Computed values

At the PBEsol level, Ba2 O9 Sr1 Ti3 (Cmmm) (5 GPa) shows a volume of 12.0 Å^3/atom. According to rev-vdW-DF2, ordered Hf₀.₅Zr₀.₅O₂ (P4̄m2) (remark: without LO-TO splitting) has a highest-frequency Γ mode without LO–TO splitting of 654 1/cm. According to PBE, Ba1 O6 Sn1 Zr2 (Amm2) has a calculated bandgap energy of 3.15 eV. At the MACE-MPA-0 (machine-learned potential) level, CdZnSiO4 (Imma) shows a formation enthalpy of -1.92 eV per atom. According to PBEsol, ordered GaP₀.₅As₀.₅ (P3m1) has an incompressibility of 76 GPa. At the PET-OMat-S (machine-learned potential) level, ordered CdS₀.₇₅Se₀.₂₅ (Amm2) (ε = +3% along [010], all other strain components zero) shows an E_strain of 5.805 meV/atom and a uniaxial stress σ (positive in tension) of 2.248 GPa. At the SevenNet-l3i5 (machine-learned potential) level, Ca2 In2 O5 (Pmm2) shows a volume of 16.1 Å^3/atom. At the PBEsol level, In1 N2 Y1 (P4/mmm) (lattice fixed to that of YScN₂) shows a ⟨dNN⟩ of 2.337 angstrom and a mean In-site bond distance (CN = 6) of 2.342 angstrom. At the PBEsol level, ordered Hf₀.₅Zr₀.₅N (P4/nmm) shows a calculated bandgap energy of 0.00 eV. At the SevenNet-l3i5 (machine-learned potential) level, Ga5AlSb6 (P3m1) shows a formation enthalpy of -0.13 eV per atom. According to r2SCAN, Cd1 Te3 Zn2 (P3m1) has a Voigt–Reuss–Hill shear modulus of 20.60 GPa, a modulus of elasticity (Hill average) of 53.78 GPa, a second-order elastic constant C11 of 76.46 GPa, a second-order elastic constant C12 of 30.98 GPa and a second-order elastic constant C13 of 27.87 GPa. At the PBEsol level, chalcopyrite ZnSiP2 (I-42d) shows a volume of 18.7 Å^3/atom. According to TPSS, Ge1 Si1 Ta1 Ti1 (Pmmm) has a DOS near EF (about ±0.2 eV) of 0.467 states/eV per atom. At the PBEsol level, Cd5Zn5S2Te8 (Cm) (+1% biaxial strain in the (100) plane) shows a lattice parameter a of 35.36 angstrom, a length of lattice vector b of 4.384 angstrom, a lattice parameter c of 7.602 angstrom, a ρ_calc of 5.576 g/cm^3, a ⟨dNN⟩ of 2.608 angstrom and a min. Cd–1NN distance of 2.513 angstrom. At the LAK level, Cr2 Ge1 O6 Pb1 (P4mm) shows a DOS near EF (about ±0.2 eV) of 0.351 states/eV per atom, a spin polarization P close to the Fermi level of 100 % and a largest on-site spin moment of 2.343 μB. According to PBEsol, Hf1 Ni2 Si4 Zr1 (Pm) ((001) in-plane biaxial strain of -0.75%) has a maximum first-shell Si–neighbour separation r_max of 2.917 angstrom and a relative change in the (001) interplanar spacing of 0.861 %. At the SCAN level, lanthanum hexaboride (Pm3̄m) (under uniaxial strain of -1.5% in the [001] direction) shows a volume of 10.0 Å^3/atom. In the lab, unstrained LaB6 (Pm-3m) shows a volume of 10.26 Å³/atom (diffraction). According to LDA, orthorhombic zinc silicon nitride (20 GPa) has a volume of 9.3 Å^3/atom. At the SevenNet-l3i5 (machine-learned potential) level, ordered Cs₀.₅Rb₀.₅ (P4/mmm) ((001) in-plane biaxial strain of -1.2%) shows a volume of 101.0 Å^3/atom. According to HSE06, La1 Na1 O6 Sn2 (Fm3̄m) has a calculated direct gap Eg,dir of 3.386 eV. At the PBE level, Fe2 Ge2 La1 (I4/mmm) (lattice fixed to that of LaFe₂Si₂) shows a ⟨dNN⟩ of 2.494 angstrom and a mean Ge-site bond distance (CN = 4) of 2.324 angstrom. According to HSE06, Ca2 O6 Sn1 Ti1 (Pmm2) has a calculated bandgap energy of 4.52 eV. At the r2SCAN+SOC level, double perovskite LiSr₂ReO₆ (Fm3̄m) (under uniaxial strain of +1% in the [111] direction) (remark: doubtful) shows a hole eff. mass (directional harmonic avg.) of 1.679 m0. According to r2SCAN+D3(BJ), ordered SnS₁.₇₅Se₀.₂₅ (P3m1) has a hole eff. mass (directional harmonic avg.) of 0.574 m0.